DFT results

Pb₆SiO₈ (space group F4̄3m); DFT (r2SCAN); formation energy -1.61 eV/atom
Ti₃Zn (space group Pm3̄n); DFT (r2SCAN); formation energy -0.13 eV/atom
Y4AgAu3Te2 (space group Imm2); MACE-MPA-0 (machine-learned potential); formation energy -0.91 eV/atom
beta-Nb₂N (space group P3̄1m); N12; formation energy -0.95 eV/atom [experimental value: formation enthalpy -255.6 kJ/mol (298.15 K, combustion bomb calorimetry)]
RbSnP (space group R3m); PBEsol+D3(BJ); formation energy -0.37 eV/atom
Ga₃Al₂As₄Sb (space group R3m); DFT-PBEsol; formation energy -0.28 eV/atom
MgSc₂Se₄ (space group I4̄2m); DFT (r2SCAN); formation energy -1.60 eV/atom
GaTaO4 (space group F-43m); DFT (r2SCAN); formation energy -2.53 eV/atom
Ni₂Ga₂Al (space group P3̄m1); GAM; formation energy -0.44 eV/atom
CuSn₂Sb (space group R3̄m); DFT (LDA); formation energy 0.08 eV/atom
Ag₂CuSbS₄ (space group I4̄); PET-OMAD-S (machine-learned potential); formation energy -0.16 eV/atom
Ta₂NbS₆ (space group Cm); HSE06+D3(BJ); formation energy -1.28 eV/atom
Mg2BN2Br (space group C2/c); MACE-MPA-0 (machine-learned potential); formation energy -1.17 eV/atom
α-NaAlO₂; GAM; formation energy -2.03 eV/atom [experimental value: NaAlO2 (Pna21): formation enthalpy -273 kcal/mol (298 K)]
BiTlSe₃ (space group R3m); HSE06+D3(BJ); formation energy -0.28 eV/atom
Mo₂GaC (space group P6̄m2); RPA@r²SCAN; formation energy -0.10 eV/atom
La₂InCd (space group P4/mmm); SCAN+rVV10; formation energy -0.56 eV/atom
Na₂InScSeS₃ (space group Pm); DFT (r2SCAN); formation energy -1.52 eV/atom
ordered BBr₀.₅I₂.₅ (space group Pm); r²SCAN+D3(BJ); formation energy -0.42 eV/atom
La3YAl4S12 (space group Pm); rSCAN (remark: doubtful: it includes the strain energy of another functional's geometry); formation energy -1.86 eV/atom
TiRu (space group Pnma); SOGGA11; formation energy -0.44 eV/atom [experimental value: TiRu (Pm-3m): formation enthalpy -154 kJ/mol, or -0.798 eV per atom (by calorimetry)]
In5NP4 (space group R3m); SevenNet-0 (machine-learned potential); formation energy -0.06 eV/atom
wurtzite AlAs; DFT (LDA); formation energy -0.47 eV/atom [experimental value: AlAs (zincblende, F-43m): formation enthalpy -116.3 kJ/mol, or -0.6027 eV/atom (300 K)]
Rh₂Sn₃Pb (space group Fmm2); BEEF-vdW; formation energy -0.28 eV/atom